Simulation summary

With r2SCAN, we obtain for MgZnGeS4 (I-4) (-2.4% uniaxial deformation along [110]) an atomic volume of 21.5 Å³ per atom.
Calculations on Ti3InO (Pm-3m) with r2SCAN+D3(BJ) yield an atomic volume of 14.6 Å³ per atom.
Calculations on ZnSiN2 (zinc silicon nitride) (I-42d) with WC yield an atomic volume of 10.3 Å³ per atom.
With r2SCAN, we obtain for ordered Hf0.5Zr0.5TaSi (Fmm2) an atomic volume of 17.2 Å³ per atom.
Calculations on LaAgCdSb2 (P3m1) with optB88-vdW yield an atomic volume of 29.8 Å³ per atom.
With PET-OMat-S (machine-learned potential), we obtain for MgGeSnS3 (P3m1) an atomic volume of 21.1 Å³ per atom.
Calculations on HfFeNiSi2 (I-4m2) (-0.8% uniaxial deformation along [001]) with PBEsol yield an atomic volume of 13.1 Å³ per atom.
With vdW-DF3-opt2, we obtain for B4PAsSb2 (Amm2) (+1.5% biaxial strain in the (010) plane) an atomic volume of 15.7 Å³ per atom.
With HSE06, we obtain for ordered MgAu2Se0.5S3.5 (P1) an atomic volume of 19.7 Å³ per atom.
With r2SCAN, we obtain for LaNiCuGa (R3m) (+1.5% uniaxial strain along [1-100]) an atomic volume of 19.0 Å³ per atom.
With r2SCAN, we obtain for beta-BaZn2P2 an atomic volume of 21.3 Å³ per atom. Measurements on BaZn2P2 (I4/mmm) find a volume of 21.37 Å³/atom (diffraction).
With HSE06, we obtain for In6SbPTe4 (C2/m) an atomic volume of 27.8 Å³ per atom.
Calculations on LaSrMg4 (F-43m) with LDA yield an atomic volume of 27.5 Å³ per atom.
Calculations on Rb2ThSnS4 (P2/m) with r2SCAN+SOC yield an atomic volume of 29.8 Å³ per atom.
Calculations on La2Bi2O4SeS (Pm) with PBEsol yield an atomic volume of 20.2 Å³ per atom.
With PET-OMat-S (machine-learned potential), we obtain for K4CdP2 (R-3m) an atomic volume of 36.8 Å³ per atom.